DFT results

* 4H-silicon carbide, +2.4% axial strain in the [1-100] direction: Vashishta (force field) V/N 10 Å³ per atom [lab value: unstrained SiC (R3m): volume 10.34 Å³/atom (diffraction)]
* Cu7In4Ni [No. 164], pressure: 8 GPa: r2SCAN meta-GGA V/N 14 Å³ per atom
* As4Ba3Sn2 [No. 14], +1.2% axial strain in the [001] direction: DFT-LDA V/N 32 Å³ per atom [lab value: unstrained As4Ba3Sn2 (P21/c): volume 32.65 Å³/atom (diffraction)]
* ZrWNi [Imma], spins alternating (110) planes: r2SCAN meta-GGA V/N 16 Å³ per atom
* S8Sn2TiZr [No. 12]: r2SCAN meta-GGA V/N 23 Å³ per atom
* BInP2 [No. 164]: DFT (PBEsol) V/N 16 Å³ per atom
* AlAs3Ga2 [No. 115], +4.5% biaxial strain parallel to (110): GFN1-xTB (tight binding) V/N 24 Å³ per atom
* BiCl12Cs4Ta [No. 166], +0.5% biaxial strain parallel to (0001): r2SCAN+D3(BJ)-ATM V/N 32 Å³ per atom
* CsRbSnBrI5 [Imm2]: PET-MAD-S 1.6 (machine-learned potential) V/N 43 Å³ per atom
* sillimanite (Al2O5Si) [No. 62]: DFT (PBE) V/N 11 Å³ per atom [lab value: volume 10.35 Å³/atom (diffraction)]
* B2NP [No. 156], +0.5% axial strain in the [1-100] direction: DFT (PBEsol) V/N 9 Å³ per atom
* AgBiO2 [No. 99], pressure: 3 GPa: DFT (PBE) V/N 15 Å³ per atom